monoclinic SrAuO2 (No. 12), -1% uniaxial strain along [010] by r²SCAN => computed energy gap 1.78 eV
orthorhombic CoZnAl2 (No. 63) by r2SCAN+rVV10 => cell volume per atom 13.4 Å³/atom
hexagonal MnNiSi (No. 194) by LDA => D(E) averaged from about 0.2 eV below to about 0.2 eV above EF 0.818 states/eV per atom, spin polarisation of the electronic states near the Fermi level -27.00 %, highest spin moment of any atom 1.808 Bohr magnetons, magnetocrystalline anisotropy energy (MAE, easy axis positive) 0.026 meV atom⁻¹, Ku 0.398 MJ/m³, element-resolved orbital moment for the most magnetic element 0.023 Bohr magnetons
rhombohedral Y5Ti3N8 (No. 166) by SevenNet-0 (machine-learned potential) => cell volume per atom 12.6 Å³/atom
hexagonal Li2Ba2AsBi (No. 187), on the lattice of Li2Ba2SbBi by r²SCAN => orientationally averaged effective hole mass (harmonic average) 0.270 m₀
La2FeHgO6 (R-3), on the lattice of La2FeZnO6 by r²SCAN => computed energy gap 0.00 eV
rhombohedral Li2CaPbCl6 (No. 146), +3% uniaxial strain along [0001] by HSE (remark: doubtful) => orientationally averaged effective hole mass (harmonic average) 2.867 m₀
monoclinic RePd6Au2 (No. 12) by AM05 => D(E) averaged from about 0.2 eV below to about 0.2 eV above EF 1.128 states/eV per atom
tetragonal Mo10B4AsP (No. 97) by GGA-PBEsol => D(E) averaged from about 0.4 eV below to about 0.4 eV above EF 0.662 states/eV per atom
tetragonal RuCuCo2Al4 (No. 139) by HSE => formation energy from the elements -0.52 eV/atom
monoclinic Cs2CaZn2S4 (No. 12), on the lattice of Cs2CaCd2S4 by optPBE-vdW => computed energy gap 2.21 eV
Re13Fe3 (Amm2), on the lattice of Mn13Fe3 by GGA-PBEsol (remark: doubtful) => D(E) averaged from about 0.4 eV below to about 0.4 eV above EF 0.739 states/eV per atom
monoclinic TiVCr2N4 (No. 6) by MACE-MPA-0 (machine-learned potential) => formation energy from the elements -0.92 eV/atom
Fe2PtPdNi4 (P4/mmm) by PBEsol+SOC => magnetization M 1.16 μB/atom
tetragonal cobalt digermanide (No. 136) by PBEsol+DMFT => maximum dynamically screened moment of a d shell in the paramagnetic state 0.164 Bohr magnetons, maximum instantaneous local moment of a d shell 1.346 Bohr magnetons, m*/m_band 1.260
Pb2NbO4 (I4/mmm) by GGA-PBEsol => cell volume per atom 14.8 Å³/atom
monoclinic LiNb13O33 (No. 12), +2.25% shear strain between [100] and [010] by r2SCAN+D3(BJ) (remark: doubtful: the cells may differ in a second way, such as a distortion that only some of them made, so their differences needn't come from the stated change) => computed Eg^dir 2.693 eV
K2MgCoH6 (P-3m1), at 7.5 GPa by r²SCAN => cell volume per atom 11.1 Å³/atom
rhombohedral AlB3As4 (No. 160), +2% uniaxial strain along [1-100] by HSE => average transverse strain -0.281 %
rhombohedral Tl2Ga2S3Se (No. 160) by SCAN+rVV10 (remark: doubtful: it includes the strain energy of another functional's geometry) => formation energy from the elements -0.42 eV/atom
WAl5 (R32), +2% biaxial strain in the (10-10) plane, other dimensions held by HSE => D(E) averaged from about 0.2 eV below to about 0.2 eV above EF 0.262 states/eV per atom, E_strain 12.58 meV atom⁻¹, average of the two in-plane principal stresses (tension taken as positive) 6.377 GPa
tetragonal TiAu8 (No. 139) by r²SCAN => lattice constant a 8.945 Å, unit-cell edge length c 3.922 Å, crystal density 17.18 g/cc, mean nearest-neighbor separation 2.840 Å
tetragonal Nb2VAu2 (No. 139) by HSE => formation energy from the elements -0.16 eV/atom
triclinic C6H12N2PdS4 (No. 2), at 1.5 GPa by HSE06+D3 => lattice constant a 6.196 Å, lattice parameter b 6.870 Å, unit-cell edge length c 7.300 Å, crystal density 2.233 g/cc, mean nearest-neighbor separation 1.272 Å, shortest Pd–neighbor distance in the first coordination shell 2.302 Å [experiment: C6H12N2PdS4 (P-1): a = 6.482, b = 7.034, c = 7.68 Å (295 K, X-ray diffraction, on the paper's own axes)]
MgGaScSe2STe (P1) by GGA-PBEsol => orientationally averaged effective hole mass (harmonic average) 1.088 m₀
trigonal Rb3ErV2O8 (No. 164), +2.4% biaxial strain in the (11-20) plane by GGA-PBEsol (remark: not the ground state) => highest spin moment of any atom 2.877 Bohr magnetons, E_strain 4.916 meV atom⁻¹, average of the two in-plane principal stresses (tension taken as positive) 2.031 GPa
Sr4Bi2Se (I4/mmm) by r2SCAN0 => cell volume per atom 39.8 Å³/atom
Sr4CaTe5 (R-3m), on the lattice of Ba4CaTe5 by TM => orientationally averaged effective hole mass (harmonic average) 0.413 m₀
V6WFe (Amm2), +1% biaxial strain in the (001) plane by HISS => computed energy gap 0.00 eV
monoclinic TaPdTe4 (No. 8) by LDA => computed energy gap 0.00 eV
tetragonal Zr8In4GaSn3 (No. 139) by GGA-PBEsol => formation energy from the elements -0.45 eV/atom
orthorhombic Ba4AgAuO6 (No. 63), at 20 GPa by r²SCAN => computed energy gap 1.87 eV